| formula | space group | system | theory | remark | result | observed |
|---|---|---|---|---|---|---|
| monoclinic InGa3N3Sb | Cm | lattice parameters set to InAl3N3Sb values | OFR2 | - | density of states within about 0.2 eV of the Fermi level 0.388 states/eV per atom | - |
| triclinic C16H10ZnN4O2 | P-1 | at p = 1 GPa | HSE06+D3(BJ) | doubtful: the cell isn't fully relaxed | volume 9.3 Å³ per atom | - |
| InBN2 | P3m1 | on the lattice of GaBN2 | HSEsol | - | computed smallest direct gap 2.757 eV; hole mass (harmonic mean over directions) 0.740 m_e | - |
| Mg4Pd3Cu | R-3m | - | optPBE-vdW | - | energy of formation -0.59 eV per atom | - |
| monoclinic C16H8Br2As2O2 | P21/c | - | HSE06+D3 | doubtful: the cells may differ in a second way, such as a distortion that only some of them made, so their differences needn't come from the stated change | density 2.424 g/cm³; mean distance to the nearest neighbour 1.275 Å; lattice constant a 12.01 Å; lattice constant b 4.605 Å; lattice constant c 14.44 Å; β of the conventional cell 111.6 ° | - |
| AuBGeS4 | I-4 | on the lattice of AgBGeS4 | vdW-DF-cx | - | hole mass (harmonic mean over directions) 1.533 m_e | - |
| hexagonal ordered W0.25Mo0.75Se2 | P-6m2 | ε_biax = -3% in the (0001) plane | GW (G0W0 from r2SCAN) | - | computed smallest direct gap 2.141 eV | - |
| tetragonal GdAgOSe | P4/nmm | - | MACE-MPA-0 (machine-learned potential) | - | volume 18.9 Å³ per atom | - |
| COSe | R3m | - | TASK | - | hole mass (harmonic mean over directions) 3.404 m_e | - |
| monoclinic Cd3Sn2Se2Te3 | C2/m | ε_biax = -1.5% in the (001) plane | PBEsol | - | density of states within about 0.2 eV of the Fermi level 0.187 states/eV per atom; energy relative to the unstrained cell 3.263 meV/atom; mean in-plane stress, positive in tension -1.302 GPa | - |
| TiGa7 | Fm-3m | on the lattice of TiAl7 | r2SCAN+D3(BJ)-ATM | - | density of states within about 0.2 eV of the Fermi level 0.471 states/eV per atom | - |
| ordered SnSe0.5Te0.5 | - | 2D sheet | r²SCAN | - | hole mass (harmonic mean over directions) 0.227 m_e | - |
| orthorhombic MnNi5Cu6 | Immm | - | SevenNet-0 (machine-learned potential) | - | shear modulus (Hill average) 46.26 GPa; Young's modulus (Hill average) 125.7 GPa; Poisson's ratio (Hill average) 0.358; longitudinal speed of sound in a polycrystal 4.892 km/s; transverse speed of sound in a polycrystal 2.300 km/s; elastic Debye temperature 341.0 K | - |
| monoclinic Cs2HfF4Br2 | C2/m | - | PET-MAD-S 1.6 (machine-learned potential) | doubtful: it relaxed to a cell whose proportions differ from the given one's by over 8% | shear modulus (Hill average) 4.39 GPa; Young's modulus (Hill average) 11.98 GPa; Poisson's ratio (Hill average) 0.365; longitudinal speed of sound in a polycrystal 2.116 km/s; transverse speed of sound in a polycrystal 0.976 km/s; elastic Debye temperature 108.8 K | - |
| SrZrSb | I4/mmm | +1.2% biaxial strain in the (001) plane | MACE-MPA-0 (machine-learned potential) | - | energy relative to the unstrained cell 2.423 meV/atom; mean in-plane stress, positive in tension 1.084 GPa | - |
| W2S2SeTe | - | 2D sheet | r²SCAN | - | lattice constant a 3.308 Å; lattice constant b 5.699 Å; mean distance to the nearest neighbour 2.478 Å; height between the outermost atoms 3.531 Å | - |
| tetragonal LuVNO | P4/mmm | - | HSE06 | - | energy of formation -2.24 eV per atom | - |
| rhombohedral MnCrF6 | R-3 | - | r²SCAN | - | density of states within about 0.2 eV of the Fermi level 0.681 states/eV per atom; spin polarisation near the Fermi level 100 %; largest spin moment on one atom 3.633 μB | - |
| trigonal CsGeBiBr6 | P312 | - | PBEsol | - | shear modulus (Hill average) 3.58 GPa; Young's modulus (Hill average) 9.70 GPa; elastic constant C11 20.07 GPa; elastic constant C12 12.37 GPa; elastic constant C13 8.86 GPa | - |
| CoFe2Si | Fm-3m | - | PBEsol | - | largest spin moment on one atom 1.667 μB | - |
| monoclinic Sn4Ge4SeSTe6 | Pm | ε_biax = -2% in the (001) plane | r²SCAN | - | computed smallest direct gap 0.271 eV | - |
| Pd2AuCuSn4 | P312 | - | r²SCAN | - | energy of formation -0.28 eV per atom | - |
| tetragonal CoNi8 | I4/mmm | - | HISS | - | density of states within about 0.2 eV of the Fermi level 0.195 states/eV per atom; spin polarisation near the Fermi level -7.56 %; largest spin moment on one atom 2.228 μB | - |
| hexagonal Hf6CoSe2 | P-62m | +2.4% [1-100] uniaxial strain | HSE06 | - | volume 18.8 Å³ per atom | - |
| Al2Ge2Te7 | C2/m | on the lattice of Ga2Ge2Te7 | r²SCAN | - | computed band gap 0.00 eV | - |
| rhombohedral Ni2CuIn4 | R-3m | lattice parameters set to Ni2CuSn4 values | r²SCAN | - | mean distance to the nearest neighbour 2.552 Å; mean distance from the In site to its first shell of neighbours 2.838 Å | - |
| W2Co3PtNi2 | Pmm2 | +1.5% uniaxial strain along [001] | PET-OMat-S (machine-learned potential) | - | energy relative to the unstrained cell 1.997 meV/atom; uniaxial stress, positive in tension 3.235 GPa | - |
| monoclinic Y2Ag2In3 | C2/m | - | LDA | doubtful: it includes the strain energy of another functional's geometry | energy of formation -0.39 eV per atom | - |
| trigonal Ga3BN2P2 | P3m1 | - | SevenNet-l3i5 (machine-learned potential) | - | volume 13.6 Å³ per atom | - |
| TiCo2NiSi5 | P3m1 | - | GFN1-xTB (tight binding) | - | bulk modulus 103 GPa | - |
| orthorhombic YNiGe2 | Cmcm | ε_biax = +3% in the (010) plane | AM05 | - | density of states within about 0.2 eV of the Fermi level 0.406 states/eV per atom | - |
| AgGaO2 | Pna21 | -1% biaxial strain in the (100) plane | PET-OMat-S (machine-learned potential) | - | volume 14.1 Å³ per atom | unstrained AgGaO2 (Pna21): volume = 13.59 Å³/atom (293 K, diffraction) |